Computed values

According to r²SCAN, MgSb4Se7 (C2/m) has an ε∞ (r2SCAN) of 16.39.
According to r²SCAN, YLa3O6 (Ia-3) has an energy separation to the next conduction band at the CBM of 0.82 eV, a minimum splitting between the top two valence bands near the VBM of 0.12 eV, an effective hole mass mh* along the direction of smallest mass of 1.95 mₑ, a mh* along the heaviest direction of 1.95 mₑ, a depth of the highest opposite-spin valence state below the valence band maximum of 0.00 eV and a vertical energy spacing from the valence band edge to the next band below of 0.23 eV.
At the r²SCAN+rVV10 level, Na2Ni(C3H2O3N3)4·6H2O (P-1) (remark: the magnetic order is undecided) shows a max. atomic moment of 1.63 Bohr magnetons, a magnetisation μ0M of 0.04 T and an energy of the lowest non-ferromagnetic order relative to the ferromagnetic state of 0.0 meV per magnetic atom.
At the r²SCAN+rVV10 level, the (0001) Te4O9 surface (R-3) shows an electron affinity (semilocal DFT) of 3.93 eV and an ionization potential (semilocal DFT) of 6.87 eV.
According to r²SCAN+rVV10, Zn2Sr6O (P21/c) has a max. atomic moment of 0.23 Bohr magnetons, a magnetisation μ0M of 0.00 T, an unsigned degree of spin polarisation at EF of 0.00 % and an energy of the lowest non-ferromagnetic order relative to the ferromagnetic state of -38 meV per magnetic atom.
According to HSE, melilite-type ZnSr2Ge2O7 has a calculated E_gap of 5.05 eV. Measurements on it find a band gap of 4.31 eV (powder, 295 K, diffuse reflectance).
According to r²SCAN, neutral V_{Ca} in Pd4Ca2Ge3 (Cmcm) has a vacancy-induced Δμ_tot of 0.00 Bohr magnetons.
At the r²SCAN level, Ta2Ba2O7 (Cmcm) shows a magnetic moment per atom of 0.00 Bohr magnetons per atom.